Simulation summary

With DFT-PBEsol, we obtain for ordered Ta0.25Nb0.75C in #47 (uniaxial strain ∥ [001]: -1.5%) (remark: doubtful) an E(ε) − E(0) of 3.727 meV per atom.
With DFT-r2SCAN, we obtain for Pb2SnTiO6 in Fm-3m (at 3 GPa) a mean atomic volume of 12.6 Å^3/atom.
Calculations on RuCo2Ni2Si10 in R-3m (+1% biaxial strain in the (0001) plane) with DFT-PBE yield a calculated energy band gap of 0.00 eV.
Calculations on Ge2SiC in #8 with DFT-r2SCAN yield an enthalpy of formation of 0.48 eV atom⁻¹.
Calculations on TiGa3 in #221 with PET-OMat-S (machine-learned potential) (remark: without LO-TO splitting) yield an ω_max(Γ) of 235 cm-1.
With Tersoff (force field), we obtain for SiGe in P21/m a mean atomic volume of 21.3 Å^3/atom.
Calculations on ordered In0.75Ga0.25P in #8 with DFT-PBEsol yield an enthalpy of formation of -0.24 eV atom⁻¹.
With RPBE, we obtain for CuAu-type NiPt (ferromagnetic) a near-Fermi-level density of states (DOS, window half-width ≈ 0.4 eV) of 1.454 states/eV per atom, a spin polarisation in the vicinity of the Fermi level of -52.90 % and a maximum local spin moment of 0.813 Bohr magnetons. Experimentally, Ni0.5Pt0.5 (alloy, Fm-3m) has an ordered moment of 0.28 μB (for Ni, magnetic diffuse neutron scattering).
Calculations on CoNi3Si8 in #12 (biaxial ε∥ = -1%, (100) plane) with vdW-DF-C09 yield a mean atomic volume of 12.9 Å^3/atom.
Calculations on a two-dimensional crystal of ordered W0.5Mo0.5Se2 (biaxial in-plane strain ε = +1.6%) with optB86b-vdW yield a calculated smallest valence-to-conduction band gap at the same k-point of 1.330 eV.
With r2SCAN+rVV10, we obtain for scheelite-type sodium rhenate(VII) (biaxial ε∥ = +3.6%, (001) plane) (remark: doubtful) a directional harmonic mean hole mass ⟨1/mh*⟩⁻¹ of 3.146 m₀.
With DFT (LDA), we obtain for SbTaS4 in #8 (at 3 gigapascals) a calculated energy band gap of 0.00 eV.